RbAuS (rubidium gold sulfide) (Cmcm) by PBEsol => lattice parameter along the a axis 6.581 Å, b-axis length 8.128 Å, c 6.593 Å, density 5.924 g/cc, average nearest-neighbour interatomic distance 2.649 Å, minimum distance between any two atoms 2.303 Å [expt.: a = 6.639, b = 8.119, c = 6.596 Å (diffraction, on the paper's own axes)]
thortveitite-type In2Ge2O7 (C2/m), Pb substituting for In, 1 in 6 by PBE => lattice parameter along the a axis 6.856 Å, b-axis length 9.012 Å, c 4.997 Å, mean distance between the dopant and its 6 nearest neighbours 2.404 Å, relative change in mean atomic volume 1.663 %